Simulation summary

1. BaHOBr [P63mc]: LDA (remark: doubtful) harmonic mean of the directional hole effective masses 1.796 m_e
2. CuFe [P4/mmm]: EAM (force field) elastic stiffness coefficient c44 68.49 GPa, ν_VRH 0.372, aggregate compressional wave velocity V_P 4.505 km/s, polycrystalline transverse sound velocity 2.031 km/s, θ_D^el 298.0 K
3. HgMg2Te3 [Imm2]: AM05 polycrystalline transverse sound velocity 1.591 km/s, θ_D^el 162.8 K
4. ZrAlNi6 [P4/mmm], on the lattice of ZrCoNi6: r2SCAN+rVV10 electronic density of states near the Fermi level (within about 0.2 eV) 0.771 states/eV per atom
5. Al4Cu2Ta3 [C2/m]: vdW-DF-cx electronic density of states near the Fermi level (within about 0.2 eV) 0.610 states/eV per atom
6. Cu7Pb [I4/mmm]: HISS (remark: doubtful: it relaxed to a cell whose proportions differ from the given one's by over 8%) V/N 14 Å^3/atom
7. InPt7 [Fm-3m]: MS1 ΔH_f -0.2 eV atom⁻¹
8. HgPtSr2 [R3m]: PBEsol (remark: without LO-TO splitting) highest Γ-point phonon frequency 138 cm-1
9. Ga3In3PSb5 [Pmm2]: r2SCAN (remark: doubtful: it includes the strain energy of another functional's geometry) ΔH_f 0.1 eV atom⁻¹
10. As4Hf2Ni4Zr [I-42m]: HSE06 theoretical band gap 0.8 eV
11. Cr3Fe5 [Cmmm]: r2SCAN (remark: doubtful) magnetic moment per atom 0.8 Bohr magnetons per atom
12. cubic GeMg2: PBEsol (remark: doubtful: the gap is so narrow that the bands may be crossed or inverted) theoretical band gap 0.1 eV [expt.: band gap 0.74 eV (extrapolated to 0 K)]
13. 1T-S2Ti [P-3m1], +4.5% shear deformation between [1-100] and [11-20]: v2-sregTM electronic density of states near the Fermi level (within about 0.2 eV) 0.103 states/eV per atom
14. HgSnBi2 [Fm-3m], at 3 GPa: r2SCAN cell length a 7.592 Å, theoretical density 11.19 g/cm³, ⟨d_NN⟩ 3.287 Å, minimum distance from Sn to its nearest neighbors 3.287 Å, maximum distance from Sn to its first-shell neighbors 3.287 Å, (V − V_0)/V_0 -5.038 %
15. B6Bi [R-3m]: PBEsol (remark: doubtful) static dielectric constant ε_0 11
16. SrScAg2Ga2 [P-3m1]: PBEsol bulk elastic modulus 63 GPa
17. Hf4Se3Te [P1]: HSE12 (remark: doubtful: it includes the strain energy of another functional's geometry) relative energy E_rel (reference: C2 ordering) -7.377 meV/atom
18. O9PbSi4 [P-6c2]: SevenNet-l3i5 (machine-learned potential) ΔH_f -2.5 eV atom⁻¹
19. InNi3S2Sn [R-3m]: r2SCAN cell length a 5.398 Å, c-axis lattice parameter 13.33 Å, theoretical density 7.015 g/cm³, ⟨d_NN⟩ 2.321 Å, minimum distance from In to its nearest neighbors 2.714 Å, maximum distance from In to its first-shell neighbors 2.714 Å
20. Co5Ru4Ni [P3m1]: PBEsol+DMFT maximum long-time d-shell magnetic moment in the paramagnetic phase 0.634 μ_B, largest instantaneous d-shell magnetic moment 1.598 μ_B, quasi-particle mass in units of the bare band mass 1.829
21. Ba3S [Cmme]: r2SCAN V/N 45 Å^3/atom
22. F2OPu2S [P-4m2], 33% unlike-species pairs, P-4m2 ordering: PBEsol (remark: doubtful) theoretical band gap 0.0 eV
23. In5RhSc [P4/mmm]: HSE06 theoretical band gap 0.0 eV
24. Te8W5 [C2/m]: PBEsol V/N 23 Å^3/atom
25. C10H12N2O4 [P-1]: DSH theoretical smallest valence-to-conduction band gap at the same k-point 6.972 eV
26. B6CrNbTa4 [P2/m]: r2SCAN ΔH_f -0.5 eV atom⁻¹
27. B2 RuV [Pm-3m]: CHGNet 0.3.0 (machine-learned potential) V/N 14 Å^3/atom [expt.: volume 13.50 Å³/atom (diffraction)]
28. MnBiO4 [I41/amd], spins up-down-up-down: HSE06 highest spin magnetic moment among all atomic sites 1.828 μ_B, energy relative to the ferromagnetically initialized state -3.341 meV per Mn atom
29. Fe3Co4Pd [Pm], -0.75% biaxial strain in the (001) plane: PBEsol theoretical band gap 0.0 eV
30. Bi2Te3-type In2Te3: r2SCAN+rVV10 electronic density of states near the Fermi level (within about 0.2 eV) 0.227 states/eV per atom, E − E(F-43m) -6.93 meV/atom
31. ScNb2Al4 [I4/mmm]: PET-OMat-S (machine-learned potential) elastic stiffness coefficient c44 71.35 GPa, ν_VRH 0.229, aggregate compressional wave velocity V_P 6.730 km/s, polycrystalline transverse sound velocity 3.991 km/s, θ_D^el 501.1 K
32. Ca2AsI [P3m1], +2.25% shear strain between [0001] and [1-100]: PBEsol+D3(BJ)+SOC (remark: doubtful) harmonic mean of the directional hole effective masses 0.963 m_e